Calculated properties

Formula & Space group & System & expt. & Theory & V/N [Å3/atom] \\
\hline
tetragonal tantalum dioxide (TaO2) & No. 141 & - & TaO2 (I41/a): volume 11.31 Å³/atom (diffraction) & MACE-MPA-0 (machine-learned potential) & 12.3 \\
orthorhombic Cr2NbO8Ti & No. 65 & - & - & r2SCAN & 10.4 \\
InGaPAs & R3m & -0.75% uniaxial strain along [0001] & - & GFN1-xTB (tight binding) & 24.3 \\
Fe3CoB4 & Pm & -0.75% biaxial strain in the (001) plane & - & PET-OMat-S (machine-learned potential) & 7.8 \\
weberite-type O7TaY3 & No. 20 & under biaxial strain of -3% in the (001) plane & unstrained O7TaY3 (C2221): volume 13.17 Å³/atom (diffraction) & PBEsol & 12.6 \\
hexagonal Ga3N2P & No. 186 & P = 1.5 GPa & - & PBEsol & 13.8 \\
Hf3ZrTi2N6 & Pm & - & - & PBE & 11.1 \\
trigonal Cd5Mg3 & No. 156 & under uniaxial strain of +1.5% in the [1-100] direction & - & PBEsol & 21.2 \\
orthorhombic As2GaIn2P & No. 44 & - & - & PBE & 26.5 \\
hexagonal Al3C5Hf3 & No. 194 & - & - & SevenNet-0 (machine-learned potential) & 12.0 \\
cubic Ag6AsO8P & No. 195 & P = 8 GPa & - & PBEsol & 12.9 \\
cubic chromium (Cr) & No. 225 & - & volume 12.46 Å³/atom (diffraction) & SevenNet-0 (machine-learned potential) & 11.9 \\
monoclinic AlGaIn4N6 & No. 8 & under uniaxial strain of -3.6% in the [100] direction & - & r2SCAN & 13.6 \\
rhombohedral C4HfMoTa2 & No. 160 & under uniaxial strain of -1.5% in the [1-100] direction & - & MACE-MPA-0 (machine-learned potential) & 11.2 \\
cubic nickel disilicide (NiSi2) & No. 225 & under biaxial strain of -0.75% in the (001) plane & unstrained NiSi2 (Fm-3m): volume 13.17 Å³/atom (diffraction) & GFN1-xTB (tight binding) & 15.0 \\
hexagonal GeSb4Te7 & P-3m1 & - & - & rVV10 & 33.1 \\